DFT (r2SCAN) predicts that orthorhombic Al8MoTi3 in Imm2, no. 44 (biaxial ε_∥ = -3%, (001) plane) has a calculated band gap of 0.00 eV. DFT (r2SCAN) predicts that tetragonal hafnium dioxide in I4_1/amd, no. 141 (lattice parameters set to TiO2 values) has a calculated band gap of 5.04 eV. Measurements on unstrained HfO2 (phase not stated) find a band gap of 5.68 eV (approximate value). DFT (PBE) predicts that orthorhombic Ni5PtMn2 in Pmmm, no. 47 ([100] axis strained uniaxially by +1%) has a calculated band gap of 0.00 eV. GW (G₀W₀@PBE) gives trigonal GaInN2 in P3m1, no. 156 (lattice parameters set to InAlN2 values) a calculated band gap of 1.05 eV. In experiments on In0.5Ga0.5N (alloy, wurtzite, P63mc), the band gap is 1.75 eV (film, 295 K, optical absorption). DFT (PBEsol) predicts that tetragonal Zn2HfSr in P4/mmm, no. 123 ([001] axis strained uniaxially by -1%) has a calculated band gap of 0.00 eV. rev-vdW-DF2 gives cubic Nb2Si in Fm-3m, no. 225 a calculated band gap of 0.00 eV. RPBE predicts that orthorhombic GaAg in Cmmm, no. 65 has a calculated band gap of 0.00 eV. DFT-LDA gives 2H-SiC in P63mc a calculated band gap of 2.13 eV. Experiment gives it a band gap of 3.2 eV (2H). revPBE gives orthorhombic CoMnB4 in Pmm2, no. 25 (biaxially strained by +2.4% in the (001) plane, cell otherwise fixed) a calculated band gap of 0.00 eV. DFT (r2SCAN) gives cubic AlFe2W in Fm-3m, no. 225 (remark: not the ground state) a calculated band gap of 0.00 eV. GFN1-xTB (tight binding) gives W2Mo2Se7Te in Pm (remark: doubtful: it relaxed to a cell whose proportions differ from the given one's by over 8%) a calculated band gap of 0.94 eV. DFT (PBEsol) predicts that tetragonal Ga2Fe6C in P4/mmm, no. 123 has a calculated band gap of 0.00 eV. PBE0 gives K2CuSb in Cmcm (+1% biaxial strain in the (001) plane) a calculated band gap of 2.36 eV. DFT (PBEsol) gives cubic MnAgK2F6 in Fm-3m, no. 225 (lattice parameters set to Rb2AgMnF6 values) a calculated band gap of 0.00 eV. HSE06@PBE predicts that kyawthuite (bismuth antimonate) in C2/c, no. 15 (biaxial ε_∥ = +1%, (001) plane) (remark: doubtful: the k-points may have missed a band edge, or a crossing of bands) has a calculated band gap of 4.12 eV. hybrid DFT (HSE06) predicts that monoclinic zirconium orthosilicate in P2, no. 3 has a calculated band gap of 6.28 eV. In the lab, ZrSiO4 (I41/amd) shows a band gap of 7.1 eV (estimate from synchrotron-excited luminescence spectra). rev-vdW-DF2 predicts that rhombohedral GaInSe2 in R3m, no. 160 has a calculated band gap of 0.20 eV. PBE0 predicts that hexagonal scandium mononitride in P6_3/mmc, no. 194 (biaxial ε_∥ = +0.75%, (0001) plane) has a calculated band gap of 2.14 eV. As measured, unstrained ScN (Fm-3m) has a band gap of 0.9 eV. HSE06@PBE gives trigonal Zn6S3SeTe2 in P3m1, no. 156 (biaxial ε_∥ = -0.8%, (0001) plane) a calculated band gap of 1.19 eV. DFT-LDA gives orthorhombic MgCaAsBr in Pmm2, no. 25 (lattice parameters set to CaMgAsI values) a calculated band gap of 0.68 eV. DFT (PBEsol) predicts that cubic NbHfSrPbO6 in F-43m, no. 216 (biaxially strained by -1.5% in the (001) plane, cell otherwise fixed) has a calculated band gap of 0.00 eV. r2SCANh predicts that β-quartz germanium oxide in P6_222, no. 180 has a calculated band gap of 4.95 eV. Measurements on GeO2 (amorphous) find an optical gap of 5.6 eV (absorption edge, fused glass). DFT (PBEsol) predicts that orthorhombic ZrHfSrBaO6 in Pmmm, no. 47 has a calculated band gap of 3.34 eV. DFT (PBE) gives tetragonal SnHfSi2O8 in I-4m2, no. 119 (biaxial ε_∥ = -2%, (110) plane) a calculated band gap of 2.96 eV. HSE06@PBE gives monoclinic PtHfS4 in P2/m, no. 10 (biaxial ε_∥ = +0.75%, (100) plane) a calculated band gap of 1.42 eV. DFT (PBE) predicts that tetragonal Fe2CaPbO6 in P4/mmm, no. 123 has a calculated band gap of 0.00 eV. DFT (PBEsol) predicts that monoclinic TiGeO4 in P2_1/c, no. 14 has a calculated band gap of 1.38 eV. DFT (PBE) gives Ta3Nb5C8 in P3m1 (on the lattice of Ta3Nb5N8) a calculated band gap of 0.00 eV. AM05 gives tetragonal Zr2LaKSe6 in P4/mmm, no. 123 (at p = 1.5 GPa) a calculated band gap of 0.00 eV. r2SCANh+D4 predicts that monoclinic In2Cu2S3Se in C2, no. 5 ([010] axis strained uniaxially by +0.5%) has a calculated band gap of 0.93 eV. In the lab, CuInSe0.5S1.5 (alloy, I-42d) shows a band gap of 1.33 eV (film, 295 K, optical transmission). GW (G₀W₀@PBE) predicts that rhombohedral Al2YLaO6 in R32, no. 155 has a calculated band gap of 6.89 eV. HSE06@PBE predicts that tetragonal AlGaSb2 in P-4m2, no. 115 has a calculated band gap of 0.87 eV.